DFT results

r2SCAN+D3(BJ) predicts that Sn3S3Se2Te [P3m1] (-0.8% biaxial strain in the (0001) plane) has a volume of 25 Å³ per atom. r2SCAN meta-GGA gives Pt₅SiZn [P4/mmm] a volume of 15 Å³ per atom. Experiment gives unstrained MgTe (P63mc) a volume of 33.00 Å³/atom (diffraction). DFT (PBEsol) predicts that rock-salt MgTe (+1% [001] uniaxial strain) has a volume of 26 Å³ per atom. r2SCAN meta-GGA predicts that Al₃MgRh₄ [I4₁/amd] has a volume of 13 Å³ per atom. r2SCAN meta-GGA gives Ca₂Ga₄Na [Immm] (biaxial ε∥ = -2.25%, (100) plane) a volume of 24 Å³ per atom. DFT (PBEsol) predicts that GaInSe₃TeZn [P1] (-1.2% [100] uniaxial strain) has a volume of 27 Å³ per atom. r2SCAN meta-GGA gives Nb2Pt [P4/nmm] a volume of 17 Å³ per atom. DFT (PBEsol) gives MgCd2Hg2Se5 [Imm2] (remark: doubtful: it relaxed to a cell whose proportions differ from the given one's by over 8%) a volume of 28 Å³ per atom.